Computed values

When Ca4FeNi2C5 (C2/m) (+3% isotropic strain within the (001) plane) is calculated with HSE06 (remark: not the ground state), the calculated band gap is 0.0 eV.
When Ba2SrO3 (Immm) (Imm2 order) is calculated with HSE06, the average volume per atom is 20 Å³ per atom.
We ran PBEsol on GeSe2 (P41212) and found that its E_form is -0.2 eV/atom. When GeSe2 (phase not stated) is measured, the formation enthalpy is -93.2 kJ/mol (298.15 K).
We ran PBEsol+D3(BJ) on CClAs (I4mm) (at a pressure of 1.5 GPa) and found that its electron band mass is 0.81 m₀.
When CaAuSb (P63mc) (+1.6% biaxial strain in the (10-10) plane) is calculated with r²SCAN-L, the average volume per atom is 26 Å³ per atom. Measurements on unstrained CaAuSb (P63/mmc) find a volume of 23.85 Å³/atom (diffraction).
When C6FCl2N3O6 (C2) (at a pressure of 1.5 GPa) is calculated with r²SCAN+D3(BJ), the electron band mass is 3.18 m₀.
When V6Ga2C (I4/mmm) is calculated with PET-MAD-S 1.6 (machine-learned potential), the Hill-averaged shear modulus GH is 73.85 GPa, the Hill-averaged Young's modulus is 194.6 GPa, the elastic stiffness c11 is 256.6 GPa, the elastic stiffness c12 is 174.1 GPa, the elastic stiffness c13 is 133.1 GPa and the elastic stiffness c33 is 221.2 GPa.
We ran r2SCAN on Hf4ZrVN4 (Cm) and found that its ρ_calc is 11.34 g/cm³, its average nearest-neighbor distance ⟨dNN⟩ is 2.141 Å, its lattice parameter a is 10.06 Å, its b is 4.569 Å, its cell length c is 6.277 Å and its conventional-cell β is 112.1 deg.
We ran r2SCAN on Tl2GeTe (I-42d) and found that its E_form is 0.0 eV/atom.
We ran HSE06 on Ga6AlAsSb6 (Imm2) and found that its E_form is -0.3 eV/atom.
We ran HSE06 on RePtSe2Te2 (P-3m1) and found that its density of states within about 0.2 eV of the Fermi energy is 0.306 states/eV per atom, its spin polarization near the Fermi level is -7.81 % and its maximum atom-resolved spin moment is 1.724 μB.
We ran r²SCANh on alpha-tin(II) selenide (Pnma) (-1.5% [001] uniaxial strain) and found that its calculated minimum vertical band gap is 1.517 eV. When unstrained SnSe (orthorhombic, Pnma) is measured, the smallest direct gap is 1.2 eV (300 K).
When Ga2Al4P3Sb3 (P-4m2) (-2.4% isotropic strain within the (001) plane) is calculated with HSE06, the calculated minimum vertical band gap is 1.145 eV, the hole eff. mass (directional harmonic avg.) is 0.220 m₀, the E_strained − E_unstrained is 10.93 meV atom⁻¹ and the half-trace of the in-plane stress tensor (compression negative) is -2.969 GPa.
We ran HSE06 on HgCoC4N4Se4 (I-4) (+1.6% isotropic strain within the (001) plane) and found that its lattice parameter a is 11.52 Å, its cell length c is 5.265 Å, its ρ_calc is 3.231 g/cm³, its average nearest-neighbor distance ⟨dNN⟩ is 1.508 Å, its min. C–1NN distance is 1.158 Å and its first-shell C bond distance (max.) is 1.158 Å. Experiment gives unstrained HgCoC4N4Se4 (I-4) a = 11.281 Å (X-ray diffraction).
When 2H-strontium nickelate (at a pressure of 3 GPa) is calculated with PET-OMat-S (machine-learned potential), the average volume per atom is 12 Å³ per atom.
We ran r2SCAN on Mn5CoNi (R3m) and found that its average volume per atom is 10 Å³ per atom.
We ran AM05 on Ru2AgCu3 (Amm2) and found that its E_form is 0.5 eV/atom.
We ran rev-vdW-DF2 on Y2S2Se (R-3m) and found that its lowest zone-center optical phonon frequency (negative if imaginary) is 65.40 cm-1.
When LaCoZn3 (Pm-3m) is calculated with optB88-vdW+SOC, the net magnetization is 0.0 μ_B/atom.
When tungsten diselenide (P-6m2) is calculated with r²SCAN+rVV10, the electron band mass is 0.53 m₀.
We ran r2SCAN on Rb6GaBAs4 (C2) (on the lattice of Cs6GaBAs4) and found that its hole eff. mass (directional harmonic avg.) is 1.794 m₀.
When Pb7SSe5Te (R3m) is calculated with r2SCAN, the calculated band gap is 0.7 eV.
When DyAgCu4 (F-43m) (+1% isotropic strain within the (111) plane) is calculated with PBEsol, the average volume per atom is 15 Å³ per atom.
When ZrNiAuSi2 (I-4m2) is calculated with r2SCAN, the density of states within about 0.2 eV of the Fermi energy is 0.337 states/eV per atom, the Hill-averaged shear modulus GH is 64.94 GPa, the Hill-averaged Young's modulus is 172.6 GPa, the elastic stiffness c11 is 228.7 GPa, the elastic stiffness c12 is 118.6 GPa and the elastic stiffness c13 is 139.7 GPa.